Simulation summary

Formula  Space group  Case  experimental value  Theory  Remark  Result
VTaC2  Pmmn, No. 59  -  -  r²SCAN  -  volume 10.1 Å³ per atom
WSi2C3  Imm2, No. 44  uniaxial strain ∥ [001]: +0.75%  -  rSCAN  -  density of states within about 0.2 eV of the Fermi level 0.373 states/eV per atom
Ti2SeS  Imma  on the lattice of Zr2SeS  -  GGA-PBEsol  without LO-TO splitting  highest zone-center phonon frequency 307 cm⁻¹
β-Sn  I41/amd  +1% uniaxial strain along [100]  unstrained Sn (I41/amd): volume = 27.06 Å³/atom (298 K, diffraction)  HSE  -  volume 27.5 Å³ per atom